## Y3RhIn3Ge2 in P-62m
r2SCAN results
lattice constant a: 7.272 Å
lattice constant c: 4.303 Å
density: 7.240 g/cm³
mean distance to the nearest neighbour: 2.846 Å
mean distance from In to its 6 nearest neighbours: 2.882 Å

## Pd3Sn2S2 in I213
r2SCAN results
lattice constant a: 8.224 Å

## tetragonal CdY2Se4 in I4_1/amd, No. 141, S substitutional on Se, 1/16 substitution
PBEsol results
lattice constant a: 8.193 Å
lattice constant c: 11.57 Å
mean distance from the doped site to its 4 nearest neighbours: 2.688 Å
change in volume per atom: -0.798 %

## monoclinic CuGdS2 in P2_1/c, No. 14
PBEsol results
lattice constant a: 6.294 Å
lattice constant b: 6.972 Å
lattice constant c: 6.673 Å
density: 6.516 g/cm³
mean distance to the nearest neighbour: 2.395 Å
β of the conventional cell: 97.30 °
measured: a = 6.439, b = 7.04, c = 6.739 Å (X-ray diffraction, on the paper's own axes)

## rhombohedral Y8SbAs3Te4 in R-3m, No. 166
r2SCAN results
lattice constant a: 8.500 Å
lattice constant c: 21.26 Å

## monoclinic In6Mg6Sr in C2/m, No. 12
r2SCAN results
lattice constant a: 12.10 Å
lattice constant b: 9.854 Å
lattice constant c: 6.263 Å

## tetragonal Ga2Au2Y in I4/mmm, No. 139
r2SCAN results
lattice constant a: 4.025 Å
lattice constant c: 12.16 Å
density: 10.49 g/cm³
mean distance to the nearest neighbour: 2.731 Å
shortest distance between two atoms: 2.626 Å

## rhombohedral PtSn3S7Te in R3m, No. 160, Bi substitutional on Sn, 1/6 substitution
r2SCAN results
lattice constant a: 7.642 Å
lattice constant c: 17.69 Å
mean distance from the doped site to its 6 nearest neighbours: 2.797 Å
change in volume per atom: 2.120 %